| Crystal | Symmetry | Case | Functional | Remark | Result | experiment |
|---|---|---|---|---|---|---|
| magnesium tin nitride | P3m1 | - | vdW-DF-C09 | - | lowest optical phonon at the zone centre (negative if imaginary) 118.5 cm⁻¹ | - |
| Sc4AlN5 | C2/m | +1.5% biaxial strain in the (010) plane | GGA-PBE | - | volume 11.2 Å³ per atom | - |
| InTh<sub>2</sub>H<sub>4</sub> | I4/mcm | - | GGA-PBEsol | - | elastic constant C33 215.6 GPa; elastic constant C44 64.98 GPa; Poisson's ratio (Hill average) 0.237; longitudinal speed of sound in a polycrystal 4.366 km/s; transverse speed of sound in a polycrystal 2.561 km/s; elastic Debye temperature 353.4 K | - |
| FeVGe | P-62m | - | PET-OMat-S (machine-learned potential) | - | elastic constant C44 109.9 GPa | - |
| cobalt triantimonide skutterudite | - | +0.5% uniaxial strain along [111] | r2SCAN meta-GGA | - | theoretical smallest direct gap 0.400 eV | unstrained CoSb3 (skutterudite, Im-3): band gap = 0.23 eV |
| GeSiO<sub>4</sub> | F-43m | - | HSE06 hybrid DFT | - | theoretical smallest direct gap 5.938 eV | - |
| FePtPdNi | Pmm2 | +3.6% biaxial strain in the (001) plane, other dimensions held | EAM (force field) | - | energy relative to the unstrained cell 37.41 meV/atom; mean in-plane stress, positive in tension 12.06 GPa | - |
| Al<sub>2</sub>PSb | R3m | at 1 GPa | RPBE | without LO-TO splitting | highest zone-center phonon 406 cm⁻¹ | - |
| CoMnB<sub>2</sub> | Pmn2<sub>1</sub> | - | RPBE | - | density of states within about 0.2 eV of the Fermi level 0.496 states/eV per atom; spin polarisation near the Fermi level -47.96 %; largest spin moment on one atom 1.653 μB | - |
| MoTiN<sub>2</sub> | P6<sub>3</sub>/mmc | -2% biaxial strain in the (0001) plane | GGA-PBE | - | density of states within about 0.2 eV of the Fermi level 0.579 states/eV per atom; energy relative to the unstrained cell 16.91 meV/atom; mean in-plane stress, positive in tension -14.21 GPa | - |
| 3R-molybdenum diselenide | - | +1.5% biaxial strain in the (0001) plane | PBE+D3(BJ) | - | lowest optical phonon at the zone centre (negative if imaginary) 166.7 cm⁻¹ | - |
| silicon carbide | P6<sub>3</sub>/mmc | - | MACE-MPA-0 (machine-learned potential) | - | volume 9.1 Å³ per atom | SiC (R3m): volume = 10.35 Å³/atom (diffraction) |
| SnGeN<sub>2</sub> | Ima2 | - | GGA-PBEsol | - | hole mass (harmonic mean over directions) 0.573 m_e | - |
| GeSn<sub>3</sub>S<sub>7</sub>Se | P3m1 | - | PBE+D3(BJ) | - | volume 22.2 Å³ per atom | - |
| ZrPb<sub>2</sub>GeO<sub>6</sub> | Amm2 | - | optB86b-vdW | - | hole mass (harmonic mean over directions) 0.539 m_e | - |
| Al<sub>3</sub>ScN<sub>4</sub> | Pm-3m | +3% uniaxial strain along [110] | GGA-PBEsol | - | volume 9.4 Å³ per atom | - |